DFT results

MnFe4Al3 in P4/mmm | HSE06 hybrid DFT (remark: doubtful: it relaxed to a cell whose proportions differ from the given one's by over 8%) | density of electronic states g(E) within roughly 0.2 eV on either side of the Fermi level 0.277 states/eV per atom | DOS spin polarization near EF -33.33 % | largest single-site spin moment (m_max) 3.981 μB
tetragonal CuInSb in I4mm, using the AgInSb cell parameters | rev-vdW-DF2 | density of electronic states g(E) within roughly 0.2 eV on either side of the Fermi level 0.453 states/eV per atom
trigonal Sn3Ni2 in P-3m1 | DFT (PBEsol) | density of electronic states g(E) within roughly 0.2 eV on either side of the Fermi level 0.526 states/eV per atom
cubic TaRu4Au in F-43m | vdW-DF-C09 | density of electronic states g(E) within roughly 0.2 eV on either side of the Fermi level 1.391 states/eV per atom
Au3Mg4 in I4/mmm | DFT (PBEsol) | density of electronic states g(E) within roughly 0.2 eV on either side of the Fermi level 0.313 states/eV per atom | modulus of rigidity (Hill average) 21.77 GPa | modulus of elasticity (Hill average) 59.44 GPa | second-order elastic constant C11 84.33 GPa | second-order elastic constant C12 78.47 GPa | second-order elastic constant C13 54.58 GPa
tetragonal TaNi6Cd in P4/mmm, -1% (001) biaxial strain | HSE06 hybrid DFT | density of electronic states g(E) within roughly 0.2 eV on either side of the Fermi level 0.307 states/eV per atom
trigonal TaTi3Bi2P2 in P3m1 | r²SCAN+rVV10 | density of electronic states g(E) within roughly 0.2 eV on either side of the Fermi level 0.412 states/eV per atom
monoclinic IrPt5 in C2/m, external pressure of 8 GPa | OFR2 | density of electronic states g(E) within roughly 0.2 eV on either side of the Fermi level 1.526 states/eV per atom
orthorhombic Nb2PtLi3 in Pmm2, using the Nb2PtPd3 cell parameters | DFT (PBEsol) | density of electronic states g(E) within roughly 0.2 eV on either side of the Fermi level 0.659 states/eV per atom
rhombohedral Mg2Ir3Ga in R-3m | HSE06 hybrid DFT | density of electronic states g(E) within roughly 0.2 eV on either side of the Fermi level 0.549 states/eV per atom | modulus of rigidity (Hill average) 54.51 GPa | modulus of elasticity (Hill average) 148.4 GPa | second-order elastic constant C11 269.4 GPa | second-order elastic constant C12 173.4 GPa | second-order elastic constant C13 108.6 GPa
monoclinic Ti2SiMoC4 in C2/m | rMS-RPBEl | density of electronic states g(E) within roughly 0.2 eV on either side of the Fermi level 0.296 states/eV per atom
In4Cd3 in R-3m | DFT (PBEsol) (remark: doubtful: it relaxed to a cell whose proportions differ from the given one's by over 8%) | density of electronic states g(E) within roughly 0.2 eV on either side of the Fermi level 0.413 states/eV per atom
tetragonal Np in P4/nmm | r2SCAN meta-GGA | density of electronic states g(E) within roughly 0.2 eV on either side of the Fermi level 1.839 states/eV per atom | average Fermi velocity 2.403 10⁵ m/s | modulus of rigidity (Hill average) 97.34 GPa | modulus of elasticity (Hill average) 250.9 GPa | E − E(Pnma) 96.91 meV per atom | Hill-averaged Poisson ratio 0.289 [expt.: Np (Pnma): shear modulus 82.8 GPa (polycrystal, 298 K, ultrasonic pulse overlap), Young's modulus 200 GPa (polycrystal, 298 K, From ultrasonic longitudinal and shear speeds), Poisson's ratio 0.22 (polycrystal, 298 K, From ultrasonic longitudinal and shear speeds)]
monoclinic Ca2Pd2Sn3Pb in Cm | r2SCAN meta-GGA | density of electronic states g(E) within roughly 0.2 eV on either side of the Fermi level 0.344 states/eV per atom
cubic MgSrCaFeO6 in F-43m | OFR2 | density of electronic states g(E) within roughly 0.2 eV on either side of the Fermi level 0.307 states/eV per atom | DOS spin polarization near EF -99.17 % | largest single-site spin moment (m_max) 2.256 μB
monoclinic MnFePd3Ni3 in C2/m | HSE06 hybrid DFT (remark: doubtful: the cell isn't fully relaxed) | density of electronic states g(E) within roughly 0.2 eV on either side of the Fermi level 0.244 states/eV per atom | DOS spin polarization near EF -18.80 % | modulus of rigidity (Hill average) 29.58 GPa | modulus of elasticity (Hill average) 79.10 GPa | largest single-site spin moment (m_max) 4.360 μB | Hill-averaged Poisson ratio 0.337
Cd4SnS2Se3 in R-3m, on the lattice of Pb4SnS2Se3 | r2SCAN meta-GGA | density of electronic states g(E) within roughly 0.2 eV on either side of the Fermi level 0.074 states/eV per atom
orthorhombic NbMo in Imm2 | DFT (PBEsol) | density of electronic states g(E) within roughly 0.2 eV on either side of the Fermi level 0.607 states/eV per atom
Ni5AlSe2 in I4/mmm, +0.75% biaxial strain in the (001) plane | rev-vdW-DF2 | density of electronic states g(E) within roughly 0.2 eV on either side of the Fermi level 0.587 states/eV per atom | elastic strain energy 0.728 meV per atom | mean in-plane stress (negative in compression) 1.078 GPa
PdNi2Si4 in R-3m | LAK | density of electronic states g(E) within roughly 0.2 eV on either side of the Fermi level 0.254 states/eV per atom
orthorhombic ordered Hf0.25Ti0.75Ge in Pmmm, shear strain of +3.38% between the [100] and [010] directions | DFT-LDA | density of electronic states g(E) within roughly 0.2 eV on either side of the Fermi level 0.547 states/eV per atom | elastic strain energy 2.052 meV per atom | tangential stress 1.208 GPa
Co4Ni3 in Cm | r2SCAN meta-GGA | density of electronic states g(E) within roughly 0.2 eV on either side of the Fermi level 0.890 states/eV per atom | DOS spin polarization near EF -67.89 % | largest single-site spin moment (m_max) 1.927 μB
tetragonal Y2ZrIr3 in P4/mmm, +2% equibiaxial strain in (001), other strain components zero | DFT (PBEsol) (remark: doubtful) | density of electronic states g(E) within roughly 0.2 eV on either side of the Fermi level 0.576 states/eV per atom | elastic strain energy 14.17 meV per atom
monoclinic ordered Zn0.5Hg0.5S0.5Se0.5 in P2/m | DFT (PBEsol) | density of electronic states g(E) within roughly 0.2 eV on either side of the Fermi level 0.272 states/eV per atom